## trigonal InAlNSb (P3m1, trigonal), -2% uniaxial deformation along [0001]
DFT-PBE results
softest optical mode frequency at q = 0 (negative if unstable): 58.66 cm⁻¹

## thortveitite-type In₂Si₂O₇
DFT-PBEsol results
V/N: 12.1 Å^3/atom
observed: volume 11.89 Å³/atom (300 K, diffraction)

## orthorhombic TiWO₅ (Pmc2₁, orthorhombic), applied [001]–[010] shear of +2.25%
DFT-PBEsol results
remark: doubtful: the cell may not be fully relaxed
effective mass of electrons: 0.99 m_0

## orthorhombic Nb₂Se₅ (Pbam, orthorhombic)
SCAN results
remark: doubtful: it includes the strain energy of another functional's geometry
ΔE_f: -0.49 eV per atom

## CaZn2Cu3 (Cmmm), +3% uniaxial strain along [100], other dimensions held
PW91 results
uniaxial normal stress (compression negative): 3.709 GPa

## orthorhombic HfTi₂VSi₄ (Pmmm, orthorhombic)
DFT-PBE results
D(E) averaged from about 0.2 eV below to about 0.2 eV above E_F: 0.607 states/eV per atom

## trigonal Mg₂SnSe₃ (P3̄m1, trigonal)
DFT (LDA) results
V/N: 21.9 Å^3/atom

## purple plague (AuAl2) (Fm-3m), +0.8% uniaxial strain along [001]
EAM (force field) results
remark: without LO-TO splitting
highest-frequency Γ mode without LO–TO splitting: 194 cm⁻¹